Calculated properties

formula, space group, case, functional, remark, result, measured
CaAuAs, P-6m2, -1.2% uniaxial strain along [1-100], r2SCAN, -, lattice constant a 4.330 Å; lattice constant c 4.154 Å; density 7.606 g/cm³; mean distance to the nearest neighbour 2.750 Å; shortest distance from Au to its first shell of neighbours 2.511 Å; longest distance from Au to its first shell of neighbours 2.514 Å, -
Y2BiO2, I4/mmm, -, r2SCAN, -, lattice constant a 3.869 Å; lattice constant c 13.49 Å; density 6.888 g/cm³; mean distance to the nearest neighbour 2.491 Å, a = 3.873 Å (powder)
AgPtCu2, "P2/c, no. 13", (001) in-plane biaxial strain of +2%, r2SCAN, -, lattice constant a 4.623 Å; lattice constant b 5.687 Å; lattice constant c 4.713 Å; density 12.34 g/cm³; mean distance to the nearest neighbour 2.649 Å; shortest distance from Pt to its first shell of neighbours 2.647 Å, -
PdCu4, "P4_2/m, no. 84", -, r2SCAN, -, lattice constant a 5.840 Å; lattice constant c 7.187 Å; density 9.772 g/cm³; mean distance to the nearest neighbour 2.533 Å; shortest distance from Pd to its first shell of neighbours 2.547 Å; longest distance from Pd to its first shell of neighbours 2.711 Å, "a = 5.826, c = 7.328 Å (diffraction)"
NaFe2BiO6, "R3, no. 146", ferromagnetic configuration, r2SCAN, -, lattice constant a 5.379 Å; lattice constant c 13.06 Å; density 6.696 g/cm³; mean distance to the nearest neighbour 1.980 Å, -
BaCaAg2As2, "P-3m1, no. 164", -, HSE06, -, lattice constant a 4.558 Å; lattice constant c 8.334 Å; density 6.014 g/cm³; mean distance to the nearest neighbour 2.861 Å; shortest distance from As to its first shell of neighbours 2.637 Å; longest distance from As to its first shell of neighbours 2.637 Å, -
21R-silicon carbide, -, at 2 GPa, r2SCAN, -, lattice constant a 3.069 Å; lattice constant c 52.70 Å; density 3.252 g/cm³; mean distance to the nearest neighbour 1.879 Å; shortest distance from C to its first shell of neighbours 1.878 Å; longest distance from C to its first shell of neighbours 1.887 Å, "SiC (21R, R3m) at ambient pressure: a = 3.079, c = 52.88 Å; SiC (hexagonal, P63mc) at ambient pressure: density 3.21 g/cm³ (293 K)"
RaMnTeO6, "P312, no. 149", at 2 GPa, PBEsol, -, lattice constant a 5.106 Å; lattice constant c 5.869 Å; density 6.322 g/cm³; mean distance to the nearest neighbour 1.993 Å; shortest distance from Ra to its first shell of neighbours 2.705 Å; longest distance from Ra to its first shell of neighbours 2.705 Å, -
TiIr2Ga, "I4/mmm, no. 139", uniaxial strain ε = -1% along [001], r2SCAN, -, lattice constant a 4.092 Å; lattice constant c 6.814 Å; density 14.62 g/cm³; mean distance to the nearest neighbour 2.662 Å; shortest distance from Ti to its first shell of neighbours 2.662 Å; longest distance from Ti to its first shell of neighbours 2.893 Å, -
Ag3PSe4, "Pmn2_1, no. 31", -, PBEsol, -, lattice constant a 7.848 Å; lattice constant b 7.268 Å; lattice constant c 6.539 Å; density 5.970 g/cm³; mean distance to the nearest neighbour 2.370 Å, -
AgTlMnTe2, "F222, no. 22", at 0.5 GPa, HSE06, -, lattice constant a 6.238 Å; lattice constant b 6.234 Å; lattice constant c 15.04 Å; density 7.068 g/cm³; mean distance to the nearest neighbour 2.998 Å; shortest distance from Te to its first shell of neighbours 2.822 Å, -
NaScAg2Cl6, "R3, no. 146", at 3 GPa, HSE06, -, lattice constant a 6.695 Å; lattice constant c 17.46 Å; density 3.649 g/cm³; mean distance to the nearest neighbour 2.512 Å; shortest distance from Sc to its first shell of neighbours 2.467 Å; longest distance from Sc to its first shell of neighbours 2.476 Å, -
MnFe8Pt2Ni, Pmm2, -, PBEsol, doubtful, lattice constant a 3.574 Å; lattice constant b 3.633 Å; lattice constant c 10.78 Å; density 11.28 g/cm³; mean distance to the nearest neighbour 2.490 Å, -
ZnN, F-43m, -, PBEsol, -, lattice constant a 4.519 Å; density 5.714 g/cm³; mean distance to the nearest neighbour 1.957 Å, -
Sr3TiAl2O9, "P-3m1, no. 164", -, r2SCAN, -, lattice constant a 5.423 Å; lattice constant c 6.651 Å; density 4.987 g/cm³; mean distance to the nearest neighbour 2.065 Å, -
CsTlCu2Cl4, I222, -, r2SCAN, -, lattice constant a 7.507 Å; lattice constant b 8.015 Å; lattice constant c 8.126 Å; density 4.118 g/cm³; mean distance to the nearest neighbour 2.411 Å, -
Ti3MoC3N, "R3m, no. 160", (10-10) in-plane biaxial strain of -0.75%, r2SCAN, -, lattice constant a 3.047 Å; lattice constant c 29.69 Å; density 6.079 g/cm³; mean distance to the nearest neighbour 2.133 Å; shortest distance from C to its first shell of neighbours 2.112 Å; longest distance from C to its first shell of neighbours 2.168 Å, -
Sc3CoAg2, "Cmmm, no. 65", (001) in-plane biaxial strain of +2.4%, r2SCAN, -, lattice constant a 4.745 Å; lattice constant b 14.19 Å; lattice constant c 6.630 Å; density 6.096 g/cm³; mean distance to the nearest neighbour 2.786 Å; shortest distance from Sc to its first shell of neighbours 2.690 Å, -
Hg2PoTe, "P4/mmm, no. 123", -, r2SCAN, -, lattice constant a 4.371 Å; lattice constant c 6.153 Å; density 10.42 g/cm³; mean distance to the nearest neighbour 3.076 Å; shortest distance from Po to its first shell of neighbours 3.076 Å; longest distance from Po to its first shell of neighbours 3.091 Å, -
Hf4C2AsSe, "P-6m2, no. 187", (0001) in-plane biaxial strain of -0.75%, r2SCAN, -, lattice constant a 3.401 Å; lattice constant c 12.45 Å; density 11.87 g/cm³; mean distance to the nearest neighbour 2.410 Å; shortest distance from Se to its first shell of neighbours 2.756 Å; longest distance from Se to its first shell of neighbours 2.756 Å, -
CsBrF6 (caesium hexafluorobromate), "R-3m, no. 166", uniaxial strain ε = +3% along [0001], HSE06, -, lattice constant a 5.812 Å; lattice constant c 16.53 Å; density 3.367 g/cm³; mean distance to the nearest neighbour 2.050 Å; shortest distance from Cs to its first shell of neighbours 3.355 Å; longest distance from Cs to its first shell of neighbours 3.355 Å, -
Mg4Pt2GaSn, P-6m2, -0.5% uniaxial strain along [1-100], r2SCAN, -, lattice constant a 4.477 Å; lattice constant c 8.537 Å; density 7.544 g/cm³; mean distance to the nearest neighbour 2.673 Å; shortest distance from Pt to its first shell of neighbours 2.582 Å; longest distance from Pt to its first shell of neighbours 3.015 Å, -
MgBeMn2Te4, "Cm, no. 8", uniaxial strain ε = +3% along [010], PBEsol, -, lattice constant a 7.221 Å; lattice constant b 4.408 Å; lattice constant c 14.54 Å; density 4.775 g/cm³; mean distance to the nearest neighbour 2.588 Å; shortest distance from Mg to its first shell of neighbours 2.726 Å, -
ScZnGaO4, "R3m, no. 160", (0001) in-plane biaxial strain of +2.4%, r2SCAN, -, lattice constant a 3.360 Å; lattice constant c 24.99 Å; density 4.975 g/cm³; mean distance to the nearest neighbour 1.976 Å; shortest distance from Sc to its first shell of neighbours 2.164 Å; longest distance from Sc to its first shell of neighbours 2.174 Å, -